Calculated properties

formula & symmetry & system & functional & remark & result & measured \\
\hline
monoclinic Al$_{2}$GaInO$_{6}$ & Cm, no. 8 & -1% uniaxial deformation along [100] & PBE+D3 & doubtful & harmonic mean of the directional hole effective masses 0.905 m_e & - \\
triclinic PbMo$_{6}$Se$_{4}$S$_{4}$ & P-1, no. 2 & (001) biaxial strain, ε = -0.5% & GGA-PBE & - & unit cell dimension a 6.657 Å; b-axis lattice constant 6.756 Å; c 6.828 Å; mass density 6.637 g/cm³; mean nearest-neighbour (NN) spacing 2.485 Å; shortest bond length from Pb to its first coordination sphere 2.884 Å & - \\
monoclinic TiSiO$_{4}$ (titanium orthosilicate) & P2, no. 3 & - & HSE & - & calculated band gap 5.29 eV & - \\
alpha-quartz GeO2 & P3221 & - & PET-OMat-S (machine-learned potential) & - & atomic volume 14.4 Å^3/atom & volume = 13.54 Å³/atom (298 K, diffraction) \\
tetragonal Sn$_{6}$Ni$_{2}$Co & I4/mmm, no. 139 & under biaxial strain of -2.4% in the (001) plane, other dimensions fixed & TPSS & - & calculated band gap 0.00 eV & - \\
Sc2Y3B3N8 & Pm & - & GGA-PBEsol & - & atomic volume 13.2 Å^3/atom & - \\
orthorhombic Ti$_{2}$V$_{2}$Si$_{3}$Pd & Pmmm, no. 47 & - & PET-OMat-S (machine-learned potential) & - & Hill shear modulus 61.59 GPa; Hill-averaged Young's modulus 163.3 GPa; VRH Poisson's ratio 0.326; polycrystalline longitudinal sound velocity 6.413 km/s; v$_{t}$ (polycrystal) 3.259 km/s; Θ$_{D}$ (elastic) 452.2 K & - \\
α-strontium disilicide & - & - & r²SCAN & - & Hill shear modulus 35.37 GPa; Hill-averaged Young's modulus 89.47 GPa; c$_{11}$ 92.01 GPa; c$_{12}$ 49.15 GPa; c$_{44}$ 49.48 GPa; VRH Poisson's ratio 0.265 & - \\